1. monoclinic Ta2CaO6 (#12): r²SCAN (remark: without LO-TO splitting) top zone-centre optical mode 863 cm⁻¹
2. orthorhombic AlScSr2S5 (#36): r²SCAN (remark: without LO-TO splitting) top zone-centre optical mode 519 cm⁻¹
3. cubic YRb3F6 (#225): r²SCAN (remark: has imaginary modes; without LO-TO splitting) top zone-centre optical mode 505 cm⁻¹
4. orthorhombic TiYO3: PBEsol+U (remark: without LO-TO splitting) top zone-centre optical mode 658 cm⁻¹; vs measured: highest zone-centre phonon 650 cm⁻¹ (single crystal, 80 K, polarized Raman scattering)
5. BaY2ZnO5 (Pnma): r²SCAN (remark: without LO-TO splitting) top zone-centre optical mode 602 cm⁻¹
6. TiNb2O7 (Cm): r²SCAN (remark: has imaginary modes; without LO-TO splitting) top zone-centre optical mode 1037 cm⁻¹; vs measured: TiNb2O7 (monoclinic Wadsley-Roth, C2/m): highest zone-centre phonon 998.1 cm⁻¹ (powder, nanostructure, Raman spectroscopy)
7. cubic AgNaCs2F6 (#225): r²SCAN (remark: without LO-TO splitting) top zone-centre optical mode 433 cm⁻¹
8. Sc4As3Te (Cmmm): r²SCAN (remark: without LO-TO splitting) top zone-centre optical mode 280 cm⁻¹